formula; space group; system; measured; theory; theoretical VBM–CBM gap [eV]
Zn2Sn2P2BiSb; P1, No. 1; -; -; HSE06; 0.61
AgCu3 intermetallic; -; slab cut parallel to the (110) plane, about 8 Å thick ({100} on the underlying cubic axes); -; PBEsol; 0.00
ZnGa2Se4 (zinc gallium selenide); Cm, No. 8; -; ZnGa2Se4 (phase not stated): band gap 2.2 eV (298 K, approximate value); LDA; 0.00
HfZrBi intermetallic; I4mm, No. 107; (110) surface plane, 13.2 Å film; -; optB86b-vdW; 0.00
NbSn2PtTe7Se; Pm; -; -; r²SCAN+D3(BJ); 0.00
Mg2TaN3; Cmc21; -; -; r²SCAN+D3(BJ)-ATM; 3.41
ZrTiAg; P4/nmm; (101) surface, 9.7 Å film; -; r2SCAN; 0.00
potarite (PdHg); P4/mmm, No. 123; -; -; HSE06; 0.00
Rb4IrO4; C2/m; (010) surface, 6.5 Å film; -; LDA; 0.31
NaLiV2Se3S; C2/m, No. 12; -; -; GW (G0W0 from r²SCAN); 0.65
BiSb3Te6; Imm2; (100) surface, 8.7 Å film; bulk BiSb3Te6 (alloy, R-3m): band gap 0.17 eV (FTIR absorption edge); r2SCAN; 0.00
Sr2CdAs2 (strontium cadmium arsenide); Cmc2_1, No. 36; (100) surface plane, 8.8 Å film; -; HLE16; 1.10